hexagonal La2Pd2GeAs (P-6m2) (at 2 gigapascals) was studied in vdW-DF-cx, where its volume per atom equals 21.9 Å^3/atom. Within r²SCAN, rhombohedral CoZnSn2O6 (R3) is found to have a volume per atom of 11.4 Å^3/atom. Within GGA-PBEsol, CdPbC4N4S4 (C2) is found to have a volume per atom of 19.9 Å^3/atom. tetragonal ordered Sn0.5Ge0.25Si0.25 (P-4m2) ((001) plane strained biaxially by -1%) was studied in GGA-PBEsol, where its volume per atom equals 27.4 Å^3/atom. Within SevenNet-l3i5 (machine-learned potential), orthorhombic K2SrCdBiSb (I212121) is found to have a volume per atom of 38.1 Å^3/atom. Within r2SCAN+rVV10, MoN2F4 (P-1) (+0.8% uniaxial strain along [100]) is found to have a volume per atom of 15.7 Å^3/atom. Within r²SCAN, Sc2HfIr2 (P-3m1) (+0.75% uniaxial strain along [11-20]) is found to have a volume per atom of 19.7 Å^3/atom. Within HSEsol, trigonal SiC (P3m1) ((11-20) plane strained biaxially by -1.5%) is found to have a volume per atom of 9.9 Å^3/atom. Measurements on unstrained SiC (R3m) find a volume of 10.35 Å³/atom (diffraction).